Computed values

With r2SCAN, we obtain for ZnSc$_2$Ga$_2$O$_7$ in P3m1 a cell volume per atom of 11.2 Å^3/atom.
With r2SCAN, we obtain for Cu$_3$Ga$_2$Al$_9$O$_{18}$ in P-1 a cell volume per atom of 9.8 Å^3/atom.
With r2SCAN, we obtain for TiTa3S6 in P6322 a cell volume per atom of 18.1 Å^3/atom.
With HSE06, we obtain for spinel CdGa2O4 in Fd-3m a cell volume per atom of 11.4 Å^3/atom.
With r2SCAN+rVV10, we obtain for ScGe$_2$ (scandium digermanide) in Cmcm a cell volume per atom of 18.2 Å^3/atom.
With r2SCAN+rVV10, we obtain for K$_2$MgIr$_8$Al$_5$Ge$_2$ in I4/mmm a cell volume per atom of 16.9 Å^3/atom.
With r2SCAN+rVV10, we obtain for In8As6Te3 in Cm a cell volume per atom of 30.2 Å^3/atom.
With r2SCAN, we obtain for Hf$_2$Ti$_3$N$_4$ in P-3m1 a cell volume per atom of 11.5 Å^3/atom.
Calculations on La$_3$Th$_2$N$_4$H in Immm with r2SCAN yield a cell volume per atom of 17.9 Å^3/atom.
Calculations on SrLaInSeS$_3$ in Pnma with r2SCAN+rVV10 yield a cell volume per atom of 24.9 Å^3/atom.
With r2SCAN, we obtain for Fe$_{10}$Al in I4/mmm a cell volume per atom of 11.9 Å^3/atom.
In the lab, MgB7 (Imma) shows a volume of 7.95 Å³/atom (293 K, diffraction). With r2SCAN, we obtain for MgB7 in Imma a cell volume per atom of 7.9 Å^3/atom.
With r2SCAN, we obtain for Mo12Ge12Si12H in Pm (no spin) a cell volume per atom of 14.6 Å^3/atom.
Calculations on PtGeTe in P2$_1$3 with r2SCAN+rVV10 yield a cell volume per atom of 20.6 Å^3/atom.
With r2SCAN, we obtain for Ho$_3$YBe$_4$Si$_4$ in P-3m1 a cell volume per atom of 17.2 Å^3/atom.
With r2SCAN+rVV10, we obtain for CsY$_2$Ga$_2$Te$_2$ in P-3m1 a cell volume per atom of 30.4 Å^3/atom.
Calculations on ThFe$_2$Co$_2$Si$_2$P$_{10}$ in C2/m with r2SCAN+rVV10 yield a cell volume per atom of 13.9 Å^3/atom.
With r2SCAN, we obtain for Li6Mg6In6Te17Se in P1 a cell volume per atom of 33.2 Å^3/atom.
Calculations on SrSn$_2$Bi in P4/mmm with r2SCAN+rVV10 yield a cell volume per atom of 29.5 Å^3/atom.
Calculations on Na$_4$Mg$_4$RhBi$_3$ in C2/m with r2SCAN yield a cell volume per atom of 27.0 Å^3/atom.
With r2SCAN+rVV10, we obtain for AcLaN2 in Pmm2, No. 25 a cell volume per atom of 19.9 Å^3/atom.
Measurements on CuAlO2 (R-3m) find a volume of 10.04 Å³/atom (diffraction). Calculations on delafossite copper aluminum oxide in R-3m with HSEsol yield a cell volume per atom of 9.7 Å^3/atom.
With r2SCAN, we obtain for Zn$_3$Ga$_{24}$N$_{27}$H$_2$ in R3m a cell volume per atom of 11.2 Å^3/atom.
With r2SCAN+rVV10, we obtain for LiMg$_2$Al$_9$Sb$_8$Te$_4$ in I222 a cell volume per atom of 29.9 Å^3/atom.